Compound	Space group	System	Theory	Remark	Result	experimental value
AgRb2S4V	Fddd	using the r2SCAN-rVV10 relaxed structure	G0W0@r2SCAN	-	calculated least direct gap 2.89 eV	-
CoP3 skutterudite	-	-	optB86b-vdW	-	bulk modulus 153 GPa	bulk modulus 152 GPa (skutterudite)
α-KNO3	-	-	r2SCANh	-	static permittivity 4.2	static permittivity 5 (niter)
FeCr2O4	Fd-3m	-	HSE06+D3	D3 may have made this false	bulk modulus 205 GPa	bulk modulus 203.7 GPa (298 K, adiabatic)
tistarite (O3Ti2)	-	-	rev-vdW-DF2	-	spin moment of Ti 0.00 μB	-
otavite (CCdO3)	-	-	PBE	-	energy of formation -1.35 eV/atom	formation enthalpy -750.6 kJ/mol, or -1.556 eV/atom (otavite, 298 K)
CsCl-type CsAu	Pm-3m	-	PBE+D3	-	volume 38.1 Å³/atom	volume 38.60 Å³/atom (293 K, diffraction)
pyrochlore O7Ti2Y2	Fd-3m	-	BLYP	-	lattice constant a 10.248 Å	a = 10.09 Å (pyrochlore, X-ray diffraction)
perovskite NdO3Sc	-	-	HSE06+D3	-	bulk modulus 184 GPa	-
AlSc2	P6_3/mmc	-	SCAN	-	volume 21.2 Å³/atom	-
Sr3Cu2Sc2O5S2	I4/mmm	-	vdW-DF-cx	-	lattice constant a 4.058 Å; lattice constant c 25.588 Å	a = 4.07, c = 26.02 Å (powder X-ray diffraction)
F5Nb	C2/m	-	optB88-vdW	-	energy of formation -3.26 eV/atom	formation enthalpy -1814 kJ/mol, or -3.133 eV/atom (MoF5 type)
rock-salt LaTe	Fm-3m	-	rev-vdW-DF2	-	lattice constant a 6.445 Å	a = 6.41 Å (rock-salt)
m-O2Zr	-	-	r2SCAN	-	energy of formation -3.74 eV/atom	formation enthalpy -263.1 kcal/mol (monoclinic, 298 K)
rock-salt CTi	-	-	r2SCAN	-	isotropic Young's modulus 465 GPa	Young's modulus 448 GPa (298 K)
cubic Laves phase Al2Gd	-	-	optB86b-vdW	-	volume 20.4 Å³/atom	-
rock-salt AgCl	Fm-3m	-	HSE06	-	volume 22.0 Å³/atom	volume 21.33 Å³/atom (diffraction)
Si3U	Pm-3m	-	HSEsol	-	energy of formation -0.44 eV/atom	formation enthalpy -132.2 kJ/mol (direct-reaction calorimetry)
NbSbO4	Pna21	-	r2SCAN+D4	-	lattice constant a 5.545 Å; lattice constant b 4.900 Å; lattice constant c 11.876 Å	a = 5.557, b = 4.932, c = 11.795 Å (diffraction, on the paper's own axes)
wolframite InTaO4	P2/c	on the r2SCAN structure	HSE06 with spin-orbit coupling	-	calculated least direct gap 5.50 eV	-
AuTeI	P21/c	-	vdW-DF2	-	volume 38.1 Å³/atom	volume 32.36 Å³/atom (diffraction)
hexagonal Laves phase Os2Sc	-	-	PBEsol	-	energy of formation -0.35 eV/atom	-
V4O7	P-1	on the r2SCAN+U structure	B3LYP	-	calculated band gap 1.75 eV	band gap 0.15 eV
CdI2-type Cl2Ti	P-3m1	-	SCAN	-	spin moment of Ti 1.45 μB	-